Calculations on tetragonal CaPd2Sn (No. 123) with DFT-HSE06 yield an electronic DOS in a window of about ±0.2 eV centered on the Fermi energy of 0.239 states/eV per atom, a ⟨vF⟩ of 8.164 10⁵ m/s, an arithmetic mean of the Voigt and Reuss shear moduli of 25.03 GPa, a Young's modulus (Voigt–Reuss–Hill average) of 68.63 GPa, an elastic tensor component C11 of 145.2 GPa and an elastic tensor component C12 of 58.78 GPa. Calculations on tetragonal AgGaPd2 (No. 123) with PET-OMat-S (machine-learned potential) yield an E_form of -0.44 eV/atom. With DFT-r2SCAN, we obtain for monoclinic C2NbV2 (No. 15) a ρ(300 K) of 26.6 μΩ cm. With DFT-PBEsol, we obtain for A15 AsV3 (No. 223) a lowest zone-centre optic mode frequency (negative when imaginary) of 159.1 cm-1. Calculations on orthorhombic AgCsRbSb (No. 40) with DFT-HSE06 yield a theoretical minimum vertical band gap of 1.793 eV. Calculations on tetragonal Cd2RuZr3 (No. 123) (lattice parameters set to Ti3RuCd2 values) with DFT-PBEsol yield an electronic DOS in a window of about ±0.2 eV centered on the Fermi energy of 0.823 states/eV per atom. With PET-OMat-S (machine-learned potential), we obtain for rhombohedral Al5N2P2Sb (No. 160) (remark: without LO-TO splitting) a highest phonon wavenumber at q = 0 (without LO–TO splitting) of 693 cm-1. Calculations on tetragonal AgNi2S4V (No. 111) with r²SCAN+rVV10 yield a net magnetization of 0.25 Bohr magnetons per atom. With DFT-r2SCAN, we obtain for rhombohedral Ga3O7V (No. 160) (+2% (11-20) biaxial strain) a lowest zone-centre optic mode frequency (negative when imaginary) of 45.31 cm-1, a mean electronic dielectric constant ε∞ of 3.911 and a long-wavelength refractive index n∞ averaged over polarisation directions of 1.978. Calculations on cubic Na3S4Sb (No. 215) with PET-OMAD-S (machine-learned potential) (remark: without LO-TO splitting) yield a highest phonon wavenumber at q = 0 (without LO–TO splitting) of 374 cm-1. Calculations on rhombohedral NiPtSi4 (No. 166) with DFT-r2SCAN yield a c-axis resistivity–mean free path product of 18.01 10⁻¹⁶ Ω m². Calculations on trigonal BaSi2 (P-3m1) (at 2 GPa) with OFR2 yield a V/N of 24.1 Å3/atom. In experiments on BaSi2 (P-3m1) at ambient pressure, the volume is 25.20 Å³/atom (diffraction). With rSCAN, we obtain for L12 TiNi3 (Pm-3m) an E_form of -0.45 eV/atom. Measurements on TiNi3 (P63/mmc) find a formation enthalpy of -140.16 kJ/mol (298 K). With DFT-PBEsol, we obtain for IrCd2 (Fm-3m) (on the lattice of IrIn2) a lowest zone-centre optic mode frequency (negative when imaginary) of 133.1 cm-1. Calculations on monoclinic ordered Ge0.75Si0.25O2 (No. 10) with DFT-HSE06 yield a theoretical minimum vertical band gap of 4.362 eV. Calculations on orthorhombic AlNbTi (No. 74) (lattice parameters set to NbVAl values) with r²SCAN+rVV10 yield an electronic DOS in a window of about ±0.2 eV centered on the Fermi energy of 0.856 states/eV per atom. With DFT-PBEsol, we obtain for tetragonal Ag2Ba2F2SeTe (No. 99) (-1.5% (100) biaxial strain) an elastic strain energy of 3.075 meV/atom and a mean in-plane stress σ∥ (positive = tensile) of -1.476 GPa. With DSH, we obtain for TlPbTeCl (R3m) a theoretical E_gap of 1.47 eV. Calculations on trigonal Al2O8Si2Sr (No. 147) (lattice parameters set to BaAl2Si2O8 values) with DFT-HSE06 (remark: without LO-TO splitting) yield a highest phonon wavenumber at q = 0 (without LO–TO splitting) of 1156 cm-1. Calculations on orthorhombic Ca3SSe2 (No. 71) with r²SCAN-L yield an E_form of -2.27 eV/atom. Calculations on cubic Au3Ru (No. 221) with BEEF-vdW yield a bulk modulus B of 141 GPa. With Stillinger-Weber (force field), we obtain for rhombohedral ordered ZnS0.6Se0.2Te0.2 (No. 160) (+3% (10-10) biaxial strain) (remark: without LO-TO splitting) a highest phonon wavenumber at q = 0 (without LO–TO splitting) of 432 cm-1. With DFT (LDA), we obtain for orthorhombic O8PdPtRu2 (No. 71) a V/N of 10.3 Å3/atom. Calculations on trigonal ordered HgS0.5Te0.5 (No. 156) with DFT-r2SCAN (remark: without LO-TO splitting) yield a highest phonon wavenumber at q = 0 (without LO–TO splitting) of 234 cm-1. With DFT-r2SCAN, we obtain for tetragonal GePV (No. 129) a D_calc of 6.035 g/cm3, a mean NN distance of 2.436 Å, a cell length a of 3.395 Å, a unit cell dimension c of 7.379 Å and a V-site bond length averaged over the 9 nearest neighbours of 2.582 Å. Calculations on cubic AlLu3 (No. 221) with PET-OMAD-S (machine-learned potential) yield a lowest zone-centre optic mode frequency (negative when imaginary) of 84.64 cm-1. With DFT-PBEsol, we obtain for orthorhombic ordered Cd0.5Mg0.5Se0.5Te0.5 (No. 24) a bulk modulus B of 43 GPa. Calculations on monoclinic Cu2SSe3SnZn (No. 8) with DFT-HSE06 yield a V/N of 22.6 Å3/atom. Calculations on cubic CoMn (No. 221) with DFT-r2SCAN yield an electronic DOS in a window of about ±0.2 eV centered on the Fermi energy of 0.752 states/eV per atom, a ⟨vF⟩ of 3.619 10⁵ m/s, a spin polarization P close to the Fermi level of 83.90 % and a largest local spin magnetic moment μ_spin of 3.075 μ_B. With PET-MAD-S 1.6 (machine-learned potential), we obtain for tetragonal AlCs2F5 (No. 123) a V/N of 20.6 Å3/atom. Experiment gives AlCs2F5 (Pmn21) a volume of 19.29 Å³/atom (295 K, diffraction). With CHGNet 0.3.0 (machine-learned potential), we obtain for trigonal AlIn2P3 (No. 164) (-2% (0001) biaxial strain) a V/N of 19.6 Å3/atom. Calculations on tetragonal Cl4CuSc (No. 82) with DFT-PBEsol (remark: doubtful: it relaxed to a cell whose proportions differ from the given one's by over 8%) yield a V/N of 26.0 Å3/atom.